orthorhombic SnSi4C [Imm2, orthorhombic], external pressure of 4 GPa | PET-OMat-S (machine-learned potential) (remark: without LO-TO splitting) | highest-frequency Γ mode without LO–TO splitting 565 cm⁻¹
hexagonal ScInS2 [P63/mmc, hexagonal], ε_biax = -1.5% in the (0001) plane | N12 | calculated bandgap 0.44 eV
monoclinic MgAu2F8 [C2/m, monoclinic], -4.5% biaxial strain parallel to (001), zero out-of-plane strain | r²SCAN+D3(BJ) | calculated direct gap E_g,dir 2.298 eV
L21 MnFe2Si, +1.2% shear, axes [110] and [001] | HSE06 (remark: doubtful: the cells may be in different spin or electronic states, so their differences needn't come from the stated change) | magnetization M 2.21 μ_B/atom [experimental value: unstrained MnFe2Si (L2_1, Fm-3m): saturation moment per atom 0.44 μB]
tetragonal V5RuGe2 [P-4m2, tetragonal] | r²SCAN+SOC | ΔE_f -0.48 eV atom⁻¹
orthorhombic NbGe2 (niobium digermanide) [Fddd, orthorhombic] | PET-OMat-S (machine-learned potential) | ΔE_f -0.35 eV atom⁻¹ [experimental value: NbGe2 (hexagonal, P6222): formation enthalpy -87.1 kJ/mol, or -0.301 eV/atom (298 K, derived from disproportionation temperature and thermodynamic data)]
Ta2Se [P4/nmm] | HISS | calculated bandgap 0.00 eV [experimental value: band gap 0 eV (a metal, no gap)]
tetragonal CaMgSe2 [P-4m2, tetragonal] | GGA-PBEsol | highest phonon frequency at q = 0 for the cell used in the calculation 278.9 cm⁻¹ | mixing energy relative to MgSe and CaSe in the F-43m structure 28.66 meV/atom